formula & space group & case & theory & remark & calculated bandgap [eV] & observed \\
\hline
Bi6Te5Se & P3m1 & -1% biaxial strain in the (0001) plane & HSE06@PBE & doubtful: the step to a band edge, which was taken from another method's bands, may not hold here & 0.15 & - \\
tetragonal MgLaScO$_{4}$ & I4mm & - & DFT (r2SCAN) & - & 3.21 & - \\
trigonal SnGe$_{6}$Si & P3m1 & uniaxially strained by -1.5% along [0001] & DFT (LDA) & - & 0.00 & - \\
rhombohedral CaLa$_{2}$TiO$_{6}$ & R$\bar{3}$ & - & DFT (r2SCAN) & - & 3.72 & - \\
trigonal Mo$_{2}$SeTe$_{3}$ & P3m1 & at 4 GPa & GLLB-SC & - & 0.57 & - \\
orthorhombic Ge$_{3}$Si$_{3}$N$_{8}$ & Imm2 & +3% biaxial (001) strain at constant perpendicular cell length & DFT (LDA) & - & 1.94 & - \\
monoclinic LuScTaNbO$_{8}$ & P2 & +4.5% biaxial (010) strain at constant perpendicular cell length & LAK & - & 3.86 & - \\
LuScTa2O8 & Cm & - & hybrid DFT (HSE06) & - & 5.28 & - \\
cubic LAO & Pm$\bar{3}$m & - & DFT (PBE) & - & 3.35 & LaAlO3 (R-3c): band gap 5.6 eV (single crystal, optical measurement) \\
3R-MoSSe & R3m & - & GW (G0W0 from PBE) & - & 0.96 & MoSSe (P3m1): optical gap 1.78 eV (film, 1 layer, 0 K, photoluminescence of the neutral exciton) \\
InGaS$_{2}$ & - & 2D form, -1.5% equibiaxial in-plane strain & PW91 & - & 2.38 & - \\
tetragonal Zn$_{2}$SeTe & P$\bar{4}$m2 & - & HSE03 & - & 1.62 & ZnSe0.5Te0.5 (alloy, F-43m): band gap 2.3 eV \\
HfZrSi4 & Pmma & -0.5% biaxial strain in the (010) plane & DFT (PBE) & - & 0.00 & - \\
orthorhombic TaVO$_{5}$ & Pmn2$_{1}$ & biaxially strained by -0.8% in the (010) plane & PBE0+D3(BJ) & - & 4.03 & - \\
monoclinic TiSiC$_{2}$ & Cm & +1.6% biaxial (001) strain at constant perpendicular cell length & DFT (r2SCAN) & - & 1.20 & - \\
zinc iodide & - & 2D form & r²SCAN+rVV10 & - & 3.27 & - \\
cubic zirconium dioxide & - & at 3 GPa & r²SCAN+rVV10 & - & 3.91 & ZrO2 (cubic fluorite, Fm-3m) at ambient pressure: band gap 5.8 eV (indirect) \\
rhombohedral InScZnO$_{4}$ & R3m & uniaxially strained by -1% along [11$\bar{2}$0] & DFT (LDA) & - & 1.87 & - \\
trigonal Fe$_{3}$Co$_{2}$Ni & P$\bar{3}$m1 & +2.25% biaxial (0001) strain at constant perpendicular cell length & DFT (PBEsol) & - & 0.00 & - \\
orthorhombic lead iron tantalate & Pmm2 & +2% biaxial (010) strain at constant perpendicular cell length & DFT (PBEsol) & not the ground state & 0.00 & - \\
hexagonal tantalum disilicide & P6$_{2}$22 & cell parameters taken from TaGe$_{2}$ & r²SCAN+SOC & - & 0.00 & unstrained TaSi2 (P6422): band gap 0 eV (a metal, no gap) \\
tetragonal KCsClI & P4/mmm & - & hybrid DFT (HSE06) & - & 5.06 & - \\
trigonal Cd$_{3}$S$_{2}$Se & P3m1 & biaxially strained by -0.75% in the (0001) plane & PBE0@PBE & - & 2.17 & - \\
trigonal La$_{3}$YO$_{6}$ & P3m1 & biaxially strained by +1% in the (0001) plane & HSEsol & - & 5.31 & - \\
trigonal Ti$_{3}$Se$_{4}$Te$_{2}$ & P$\bar{3}$m1 & cell parameters taken from Sn$_{3}$Se$_{4}$Te$_{2}$ & rSCAN & - & 0.00 & - \\
tetragonal InGa$_{2}$AlP$_{4}$ & P$\bar{4}$m2 & uniaxially strained by +3% along [001] & DFT (PBE) & - & 1.32 & - \\
Mg3PAs & Cmme & +1.2% uniaxial strain along [001] & hybrid DFT (HSE06) & - & 1.08 & - \\
LiPb2ReO6 & Fm-3m & - & rSCAN & - & 1.41 & - \\
trigonal Ga$_{8}$SeS$_{7}$ & P3m1 & at 1 GPa & HSE06@PBE & - & 2.05 & - \\
hexagonal SnCdS$_{2}$ & P$\bar{6}$m2 & - & DFT (r2SCAN) & - & 0.63 & - \\
orthorhombic BaSrZr$_{2}$O$_{6}$ & Pmm2 & uniaxially strained by -2% along [100] & PW91 & - & 3.38 & - \\
tetragonal AlBN$_{2}$ & P$\bar{4}$m2 & biaxially strained by +2% in the (110) plane & hybrid DFT (HSE06) & - & 4.37 & - \\